Computed values

Calculations on monoclinic Nb2Pu3Np2O12 in C2/m with r2SCAN meta-GGA yield a maximum on-site magnetic moment of 4.26 μ_B, a magnetization of 0.10 T, an absolute DOS spin polarization at EF of 20 % and an energy of the lowest non-ferromagnetic order relative to the ferromagnetic state of -7 meV per magnetic atom. Calculations on rhombohedral GdLiNa2Br6 in R3 with r2SCAN+rVV10 (remark: the magnetic order is undecided) yield a maximum on-site magnetic moment of 6.97 μ_B, a magnetization of 0.28 T and an energy of the lowest non-ferromagnetic order relative to the ferromagnetic state of 0.0 meV per magnetic atom. Measurements on CuF2 (monoclinic distorted rutile, P21/c) find an ordered moment of 0.75 μB (for Cu, neutron powder diffraction). Calculations on orthorhombic CuF2 in Pna21 with r2SCAN+D4 yield a maximum on-site magnetic moment of 0.74 μ_B, a magnetization of 0.00 T and an energy of the lowest non-ferromagnetic order relative to the ferromagnetic state of -24 meV per magnetic atom. When MnSO4 (Cmcm) is measured, the ordered moment is 4.8 μB (for Mn, 4.2 K, neutron powder diffraction). Calculations on orthorhombic MnSO4 in Pnma with r2SCAN+U yield a maximum on-site magnetic moment of 4.24 μ_B, a magnetization of 0.00 T and an energy of the lowest non-ferromagnetic order relative to the ferromagnetic state of -9.1 meV per magnetic atom.